DFT results

| Formula | Symmetry | Case | Method | Remark | Result | expt. |
|---|---|---|---|---|---|---|
| CoNi2B | Cmcm | - | PBEsol+DMFT | - | calculated bandgap energy 0.00 eV | - |
| CaInGaF6 | #149 | neutral H interstitial, 27-atom simulation cell | r2SCAN+rVV10 | - | total spin magnetic moment of the cell 1 μ_B; largest local spin magnetic moment μ_spin 0.100 μ_B | - |
| (100)-oriented La5Ir2Zn5 surface | #12 | 11.5 Å thin film | HSE12s | - | calculated bandgap energy 0.00 eV | - |
| W2S3Te | C2/m | - | r2SCAN+SOC | doubtful: it includes the strain energy of another functional's geometry | heat of formation -0.66 eV/atom | - |
| CaSnTeO6 | #149 | - | r²SCAN | - | hole effective mass (harmonic mean over directions) 3.552 m₀ | - |
| ordered Sr0.5Ca0.5Ag | - | (110) film, ~11 Å thick, outermost Ca replaced by Ba | r²SCAN | - | electron work function 2.27 eV | - |
| Bi3Te2Se2 | C2/m | - | r2SCAN+D4 | doubtful: it includes the strain energy of another functional's geometry | heat of formation -0.28 eV/atom | - |
| (110)-oriented Ti5Mo surface | #2 | 5.3 Å thin film | LDA | - | electron work function 3.41 eV | - |
| CuAl3 | #164 | - | r²SCAN | - | unit-cell parameter a 2.799 Å; unit cell dimension c 34.58 Å | - |
| CdP2 | #33 | Fe at the P position (site 1 of 2), 1 out of 16 | HSE | - | calculated largest spacing between adjacent energy levels near the Fermi level 1.190 eV; calculated gap between the highest occupied and lowest unoccupied levels 1.190 eV; total spin magnetic moment of the cell 3 μ_B; largest local spin magnetic moment μ_spin 3.029 μ_B | undoped CdP2 (P43212): band gap 2.02 eV (single crystal, 293 K) |
| V2GaC | R3m | - | r²SCAN | - | unit-cell parameter a 2.898 Å; unit cell dimension c 19.40 Å; ρ_calc 6.480 g/cm^3; average nearest-neighbor distance 2.181 Å; average distance d_avg from C to the 6 nearest atoms 2.014 Å | V2GaC (P63/mmc): density 6.39 g/cm³ (theoretical density from lattice parameters) |
| Ti5C4O | R-3m | - | r²SCAN | - | density of states N(E) averaged over approximately EF ± 0.4 eV 0.369 states/eV per atom | - |
| (10-10)-oriented RbMo3Se3 surface | #176 | 8.0 Å thin film | HISS+SOC | - | calculated bandgap energy 0.00 eV | - |
| Y2IrNi3As4 | P-4m2 | Si substituting for As (site 1 of 3), 1 in 16 | LDA | doubtful: it includes the strain energy of another functional's geometry | substitutional energy -0.35 eV | - |
| Ti5Ge | Cmmm | - | PET-OMAD-S (machine-learned potential) | - | average volume per atom 15.9 A^3/atom | - |
| Ca3RhZn3 | P-1 | neutral Ca vacancy (7-fold site), 28-atom cell | GGA-PBEsol | - | average outward displacement of the defect's nearest neighbors -0.300 Å; largest displacement of a host atom 2.256 Å | - |
| scrutinyite-type SnO2 | - | W at the Sn position, 1 out of 8 | HSE | doubtful: the moment doesn't fit the electron count, so bands are partly filled on this k-mesh | calculated largest spacing between adjacent energy levels near the Fermi level 2.797 eV; calculated gap between the highest occupied and lowest unoccupied levels 0.000 eV; total spin magnetic moment of the cell 1.75 μ_B; largest local spin magnetic moment μ_spin 1.387 μ_B | SnO2 (Pbcn): band gap 3.74 eV (film, optical transmission) |
| MgO2 | #205 | Te at the Mg position, 1 out of 16 | DD-RSH-CAM | doubtful | calculated largest spacing between adjacent energy levels near the Fermi level 2.340 eV | MgO2 (Pa-3): optical gap 4.41 eV (nanostructure, UV-Vis absorption) |
| (001)-oriented CrSbSe surface | #198 | 9.4 Å thin film | HSE | - | total magnetic moment per atom 1.00 μB per atom | - |
| ordered ZnTe0.75Se0.25 | #166 | - | rVV10 | - | CBM effective mass 0.13 m₀ | - |
| CsRbH2 | Cmmm | neutral Cs-on-Rb antisite, under +1.2% of biaxial strain in the (110) plane, 32-atom cell, from the pure elements | LAK | doubtful: it includes the strain energy of another functional's geometry | formation energy E_f 0.04 eV | - |
| GeSi5 | P21/m | (001) surface, 9.5 Å film, hydrogen-capped | HSE | - | ionization potential (IP) 5.11 eV | - |
| (11-20)-oriented CuInSn surface | #166 | 4.5 Å thin film | vdW-DF-cx | - | electron work function 4.03 eV | - |
| CaPtCuGa2 | P4/nmm | (100) surface, 6.4 Å film | r²SCAN | - | surface formation energy 1.10 J m-2 | - |